| Compound | Symmetry | Functional | Volume [Å³ per atom] | experiment |
|---|---|---|---|---|
| S | P3221 | LDA | 21.3 | S (Fddd): volume = 25.32 Å³/atom (diffraction) |